Within r²SCAN+U, brannerite-type CoV₂O₆ (remark: the magnetic order is undecided) is found to have a max. atomic moment of 2.57 μB, a saturation magnetisation μ_0M_s of 0.00 T and an energy change from FM to the most stable non-FM ordering of 0.0 meV per magnetic atom. As measured, CoV2O6 (C2/m) has an ordered moment of 4.77 μB (for Co, 4 K, neutron powder diffraction) and a saturation moment per atom of 0.5 μB (powder, in a saturating field, 2 K, SQUID-VSM).
Nb₇Te₆ (P1̄, #2) was studied in r2SCAN meta-GGA, where its volume equals 23.8 Å3/atom.
Within r2SCAN meta-GGA, MnCo₅Ga₂ (R3̄m, #166) is found to have a calculated density of 8.81 g cm⁻³, a ΔE vs. competing phases of -26 meV atom⁻¹, a cohesion energy of 4.24 eV/atom and a DOS at the Fermi level of 0.33 per eV per atom.
Within r²SCAN+rVV10, YRh₂Si(0001) (P6₃/mmc, #194) is found to have a work function φ of 3.05 eV.